W$_2$Mo$_2$Ni in P1, (001) in-plane biaxial strain of -1.5%
functional: r2SCAN meta-GGA
cell volume per atom: 15 A^3/atom

thortveitite-type indium germanate in C2/m, (100) in-plane biaxial strain of -2.4%
functional: TM
cell volume per atom: 13 A^3/atom
expt.: unstrained In2Ge2O7 (C2/m): volume 12.54 Å³/atom (diffraction)

Ge3Bi2Te6 in R-3m
functional: rev-vdW-DF2
cell volume per atom: 30 A^3/atom
expt.: Ge3Bi2Te6 (R3m): volume 28.37 Å³/atom (diffraction)

Mn$_2$BiSb$_3$ in Fmm2
functional: r2SCAN meta-GGA
cell volume per atom: 23 A^3/atom

Sr2Rh2GeSi in P4mm, -1% biaxial strain in the (001) plane
functional: PET-OMat-S (machine-learned potential)
cell volume per atom: 25 A^3/atom

IrNi$_4$Ag in P3m1
functional: DFT (PBEsol)
cell volume per atom: 12 A^3/atom

Li$_{14}$Mn$_2$O$_9$ in P-3
functional: r²SCAN+rVV10
cell volume per atom: 9 A^3/atom

CaIrAl$_4$Si$_2$ in P4/mmm
functional: PET-OMAD-S (machine-learned potential)
cell volume per atom: 18 A^3/atom